At the DFT-PBEsol level, −2%-strained Si(111) terminated with H, OH and SH in a 1:1:1 ratio shows a grafting energy E_graft of -0.347 eV per site.

According to DFT (r2SCAN), AcAlSi in #74 has a formation enthalpy of -0.6 eV/atom.

According to DFT (r2SCAN), a native oxygen interstitial in Na9Li19Si7O28 in #1 has an interstitial oxygen binding energy of 0.29 eV, a relaxation volume of one O interstitial of 8.0 Å^3 and a net cell magnetic moment change ΔM for one added O atom of 0.00 Bohr magnetons.

At the DFT-PBE level, K2Hf3Se6 in C2/m shows a theoretical density of 5.99 g/cm^3, a ΔE vs. competing phases of -78 meV/atom, an atomisation energy per atom of 4.69 eV/atom and a DOS at the Fermi level of 0.35 per eV per atom.

At the r2SCAN+rVV10 level, NiAs-type MgPo shows a V/N of 28 Å3/atom.

According to DFT (r2SCAN), IrCu8 in #139 has a magnetic moment per atom of 0.0 μB/atom.

At the DFT code (PBEsol) level, Si: the Si(001) surface with 1 Al and 3 H added, structure 387e13 shows an energy referenced to the starting point of -0.98 eV.

At the VASP (PBEsol) level, silicon-doped AlSb with a dopant concentration of 10^18.5 cm⁻³, grown at 900 °C and anion share 0 shows a log10 of the hole concentration in cm⁻³ of 18.50, a log10 of the solubility limit in cm⁻³ of 19.93 and a dopant chemical potential relative to saturation of -0.488 eV.

According to r2SCAN+rVV10, Y2BiO2(001) in #139 has a γ_surf of 1.2 J/m^2.

At the DFT (r2SCAN) level, Gd2ScO4Cl in #107 shows a V/N of 17 Å3/atom.

According to DFT-PBEsol, ZnAl2Te4 in #31 has a V/N of 30 Å3/atom.

According to DFT (r2SCAN), RaSrO2 in #129 has a magnetic moment per atom of 0.0 μB/atom.

At the hybrid DFT (HSE06) level, CdTeO4 in #13 shows a calculated minimum vertical gap between the valence and conduction bands of 2.76 eV.

According to DFT (r2SCAN), Pd4In in #87 has a theoretical density of 11.40 g/cm^3, a ΔE vs. competing phases of -7 meV/atom, an atomisation energy per atom of 4.17 eV/atom and a DOS at the Fermi level of 0.40 per eV per atom.

At the VASP (PBEsol with hybrid band edges) level, WS2, doped with 10^20.4 cm⁻³ Ta, grown at 600 °C with anion share 0.3 and 10^−3.5 bar of hydrogen, annealed at 425 °C (remark: hydrogen from H2 or its compound with the anion, whichever gives it the lower chemical potential) shows a log10 of the hole concentration in cm⁻³ of 19.49 and a dopant chemical potential relative to saturation of -0.0256 eV.

At the DD-r2SCANH with spin-orbit coupling level, NaLiBa2V2O8 in #164 shows a DD-r²SCANH Eg(min. direct) − Eg(fundamental) of 0.00 eV.

At the DFT (r2SCAN) level, LaRhBi in Pnma shows a V/N of 25 Å3/atom.

According to r2SCAN+rVV10, OsGa2 in #70 has a V/N of 14 Å3/atom.

According to DFT (r2SCAN), U3Fe2Si7(110) in #65 has a γ_surf of 1.6 J/m^2.

At the r2SCAN+rVV10 level, the (100) surface of LiMgPdSn in F-43m shows a γ_surf of 1.2 J/m^2.

At the r2SCAN+rVV10 level, Cs4PdPtC4 in #164 shows a calculated E_gap of 1.6 eV.

According to our DFT code (r2SCAN), cubic-phase BN containing 10^18.4 Be atoms/cm³ after growth in 10^0 bar of hydrogen at 1700 °C (anion share 1) (remark: hydrogen from H2 or its compound with the anion, whichever gives it the lower chemical potential; in holes, at the solubility limit) has a log₁₀ of the upper limit on doping in cm⁻³ of 19.56.

According to DFT (r2SCAN), LiTmS2 in P4/mmm has a theoretical density of 5.14 g/cm^3 and a ΔE vs. competing phases of 85 meV/atom.

At the DFT code (PBE-D3) level, K on Al in CHA-type silica with 0 Ge shows a binding energy of CO2 of 39.8 kJ mol⁻¹, a theoretical density of 1.56 g/cm^3 and a limiting pore aperture of 3.3 angstrom.

According to DFT (r2SCAN), a neutral Se vacancy in LaCuSe2 in P3m1 has a vacancy-induced change in total magnetic moment of 0.00 Bohr magnetons.

At the an estimate of Eu²⁺'s light (r2SCAN+U ΔSCF and a learned potential's force constants, scaled to measurement) level, CaCN2 in #166 shows an estimated energy of the Eu(II) 5d → 4f emission transition of 2.23 eV.

According to PET-OMat, on slabs that it relaxed and DFT didn't, La2Os2I in #187 (face: (0 0 1)) has a mean surface energy γ of the equilibrium morphology, with slab geometries optimised by an ML potential alone of 0.45 J/m^2, a Wulff area fraction of the predominant crystal form, from slabs optimized solely with a machine-learned interatomic potential of 60 %, a Wulff shape flatness (slabs relaxed with an MLIP only) of 3.96, an elongation of the equilibrium crystal shape from slabs relaxed only with a machine-learning interatomic potential of 1, a Wulff shape sphericity from slabs relaxed only with a machine-learned potential of 0.71 and a {001} area fraction of the Wulff shape (slabs relaxed by MLIP only) of 60 %.

At the DFT (r2SCAN) level, U2CoSb4 in #115 shows a maximum local magnetic moment of 2.32 Bohr magnetons, a magnetisation μ0M of 0.00 T and a magnitude of the spin polarisation P at the Fermi energy of 0.0 %. In experiments on UCo0.5Sb2 (alloy, P4/nmm), the saturation moment per atom is 0.3171 μB (1.9 K, spontaneous magnetization along the easy axis).

At the optB86b-vdW level, TlPb2O2Br3 in #12 shows a formation enthalpy of -0.9 eV/atom.

At the DFT (r2SCAN) level, LuMg2 in P4/nmm shows a formation enthalpy of 0.0 eV/atom.

At the r2SCAN+rVV10 level, Sr3Ga2O5I2 in #139 shows a V/N of 18 Å3/atom.

At the learned potential, on a structure that it relaxed and DFT didn't level, TiZn(001) in #123 shows an E_ads(Cl) from an ML potential on its own relaxed geometry without DFT relaxation of -3.01 eV, a MLIP adsorption energy of OH at the MLIP-relaxed geometry, without DFT relaxation of -2.39 eV and a MLIP adsorption energy of Cl relative to that of OH (MLIP-relaxed structure, no DFT relaxation) of -0.62 eV.